Computed values

inverse perovskite Ba3PbO
functional: GGA-PBEsol
heat of formation: -1.41 eV/atom

Ag3LiZn2S4 (#44), P = 5 GPa
functional: GGA-PBEsol
volume per atom: 17.2 Å³/atom

CaHfNi2C2 (#115), -1% equibiaxial strain in (001)
functional: DFT-LDA
strain component in the direction normal to (001): 0.577 %

trigonal elemental selenium, +2% equibiaxial strain in (0001)
functional: DFT-LDA
remark: doubtful: it relaxed to a cell whose proportions differ from the given one's by over 8%; without LO-TO splitting
top zone-centre optical mode: 202 1/cm
measured: unstrained Se (trigonal, P3121): highest zone-centre phonon 233 cm⁻¹ (vibrational spectroscopy)

Cu3TaAs2I2 (#44)
functional: HSE
calculated band gap Eg: 0.00 eV

Ni2AsBr (P-4m2)
functional: r²SCAN
volume per atom: 18.5 Å³/atom

MoZrN2 (#123), constrained to the HfZrN2 lattice
functional: GGA-PBEsol
mean NN distance: 2.260 Å
mean bond length between the Mo site and its 6 nearest neighbours: 2.261 Å

Hg4S2SeTe (#1), 58% unlike-species pairs, P1 ordering
functional: Stillinger-Weber (force field)
isotropic shear modulus μ (Hill approximation): 19.47 GPa
polycrystalline Young's modulus (Hill): 52.35 GPa
highest phonon frequency at q = 0 for the cell used in the calculation: 335.7 1/cm
configurational energy relative to the ordered Cm structure containing 46% unlike pairs: -6.314 meV atom⁻¹
ν_VRH: 0.345
polycrystalline longitudinal sound velocity: 3.203 km s⁻¹

cubic Laves phase LuAl2
functional: r²SCAN
remark: without LO-TO splitting
top zone-centre optical mode: 431 1/cm

SrCaFe2O4 (#139)
functional: GGA-PBE
density of states N(E) averaged over approximately EF ± 0.2 eV: 0.447 states/eV per atom
near-EF spin polarization: -69.64 %
largest local spin magnetic moment μ_spin: 2.738 μ_B

Li6NiV2F18 (#12)
functional: PBE+U
calculated gap between occupied and unoccupied bands at the sampled k-points (may overestimate the band gap, reported as 0 below 0.1 eV): 0.32 eV

CoZnO2 (P3m1), -2.4% biaxial strain in the (0001) plane
functional: rigid-ion Morse (force field)
strain energy: 7.897 meV atom⁻¹
⟨σ∥⟩ (tension positive): -4.665 GPa

Y2InN3 (#164), P = 10 GPa
functional: r²SCAN
lowest Γ-point phonon frequency excluding acoustic modes (imaginary reported as negative): 112.2 1/cm
orientationally averaged electronic relative permittivity εr,∞: 7.846

Ga2Al4AsPSb4 (#156), -1.6% equibiaxial strain in (0001)
functional: GGA-PBE
unit cell dimension a: 4.191 Å
c-axis lattice parameter: 21.05 Å
ρ: 4.358 g/cm³
mean NN distance: 2.543 Å
minimum first-shell coordination distance d_min of As: 2.492 Å
longest As–X distance (X = first-shell neighbor): 2.535 Å

ordered Hf0.2Ti0.8N (#166), +1% equibiaxial strain in (0001)
functional: GGA-PBEsol
density of states N(E) averaged over approximately EF ± 0.2 eV: 0.414 states/eV per atom
strain energy: 2.998 meV atom⁻¹
⟨σ∥⟩ (tension positive): 5.173 GPa

Sr2TiPbO6 (P4/mmm)
functional: SCAN
remark: doubtful: it includes the strain energy of another functional's geometry
heat of formation: -2.64 eV/atom

1T-titanium(IV) selenide, -0.5% equibiaxial strain in (0001)
functional: vdW-DF-cx
density of states N(E) averaged over approximately EF ± 0.2 eV: 0.287 states/eV per atom
mean carrier speed at the Fermi energy: 3.816 10⁵ m/s
strain energy: 0.542 meV atom⁻¹
⟨σ∥⟩ (tension positive): -0.713 GPa

2H-gallium monoarsenide, +3.6% strain applied along the [11-20] axis
functional: Tersoff (force field)
volume per atom: 22.9 Å³/atom
measured: unstrained GaAs (F-43m): volume 22.59 Å³/atom (diffraction)

In2GaN3 (Pm), +2.4% uniaxial strain along [010]
functional: GFN1-xTB (tight binding)
strain energy: 2.563 meV atom⁻¹
uniaxial stress (tension positive): 2.294 GPa

δ′-niobium(III) nitride, starting prototype: NiAs
functional: GGA-PBE
elastic stiffness constant C13: 149.9 GPa
elastic stiffness constant C33: 754.1 GPa
elastic stiffness constant C44: 251.0 GPa
relative total energy (P63/mmc phase taken as zero): 132.7 meV atom⁻¹
ν_VRH: 0.253
polycrystalline longitudinal sound velocity: 8.205 km s⁻¹
measured: NbN (hexagonal epsilon-NbN, P63/mmc): Poisson's ratio 0.272 (ceramic, 300 K, ultrasonic interferometry), longitudinal speed of sound 8.77 km/s (ceramic, 300 K, ultrasonic interferometry)

EuNi2Ga3 (#63)
functional: PBE+U
unit cell dimension a: 10.16 Å
lattice constant b: 7.855 Å
c-axis lattice parameter: 5.156 Å

TiSi2O6 (C2), -0.75% biaxial strain in the (001) plane
functional: rigid-ion Morse (force field)
lowest Γ-point phonon frequency excluding acoustic modes (imaginary reported as negative): 124.8 1/cm

rhombohedral lanthanum aluminium oxide (#167)
functional: r²SCAN
remark: without LO-TO splitting
top zone-centre optical mode: 767 1/cm

MoWS3Te (#156)
functional: PBE+D3(BJ)
ρ: 7.424 g/cm³
mean NN distance: 2.462 Å
unit cell dimension a: 3.232 Å
c-axis lattice parameter: 12.45 Å
mean bond length between the W site and its 3 nearest neighbours: 2.407 Å

hexagonal lanthanum oxysulphide, [11-20]–[1-100] shear strain: +2.25%
functional: MACE-MPA-0 (machine-learned potential)
strain energy: 1.226 meV atom⁻¹
shear stress τ: 0.878 GPa

ordered Cd0.8Hg0.2Se (#119), +1% equibiaxial strain in (100)
functional: r²SCAN
c-axis lattice parameter: 30.94 Å
ρ: 5.911 g/cm³
mean NN distance: 2.668 Å
minimum first-shell coordination distance d_min of Cd: 2.663 Å
longest Cd–X distance (X = first-shell neighbor): 2.672 Å
strain component in the direction normal to (100): -0.997 %

Ba3Zr2SnO9 (#164)
functional: rigid-ion Morse (force field)
elastic stiffness constant C44: 107.8 GPa
ν_VRH: 0.257
polycrystalline longitudinal sound velocity: 6.791 km s⁻¹
S-wave velocity of the polycrystalline material: 3.884 km s⁻¹
Debye characteristic temperature from elastic data: 526.6 K

CdCl2-type manganous chloride
functional: LDA+U
remark: not the ground state
largest local spin magnetic moment μ_spin: 4.599 μ_B

Mn6GaSn (P-6m2), spins ferromagnetic
functional: GGA-PBEsol
remark: doubtful
density of states N(E) averaged over approximately EF ± 0.2 eV: 1.420 states/eV per atom
near-EF spin polarization: 44.77 %

Li4GeO4 (lithium orthogermanate) (#2), (001) plane strained biaxially by +2%, remaining dimensions unchanged
functional: rigid-ion Morse (force field)
strain energy: 4.285 meV atom⁻¹
⟨σ∥⟩ (tension positive): 3.220 GPa

ordered Hf0.5Zr0.5Se2 (#164), +2.25% equibiaxial strain in (0001)
functional: HSE06@PBE
calculated direct band gap: 1.840 eV

VCoSi (Pnma), -3% biaxial strain in the (100) plane
functional: GGA-PBE
calculated band gap Eg: 0.00 eV